DFT results

| formula | symmetry | case | theory | remark | result | observed |
|---|---|---|---|---|---|---|
| Bi₄Te₄SeS | P2/m | uniaxial [010] strain of -0.75% | r²SCAN+D3(BJ) | - | theoretical E_g 0.59 eV | - |
| ScZrFeGe₂ | C2/m | - | WC | - | DOS near E_F (about ±0.2 eV) 0.716 states/eV per atom | - |
| LaNiO₂ | P4/mmm | - | MACE-MPA-0 (machine-learned potential) | - | volume per atom 13.3 Å^3/atom | - |
| wurtzite GaAs | P63mc | -1.5% biaxial strain in the (11-20) plane | bond-order (force field) | - | volume per atom 22.3 Å^3/atom | unstrained GaAs (F-43m): volume = 22.59 Å³/atom (diffraction) |
| W₂AlInSe₈ | Cm | - | AM05 | - | theoretical E_g 0.00 eV | - |
| Mg₅Zr₃ | I4/mmm | (001)-plane biaxial strain: -4.5% | DFT (LDA) | - | DOS near E_F (about ±0.2 eV) 0.869 states/eV per atom | - |
| CS2 | Pbcn | - | DD-r²SCANH | - | theoretical direct gap E_g,dir 5.667 eV | - |
| NbW₄Mo₅ | P4/mmm | uniaxial [001] strain of +1% | DFT-r2SCAN | doubtful | DOS near E_F (about ±0.2 eV) 0.579 states/eV per atom | - |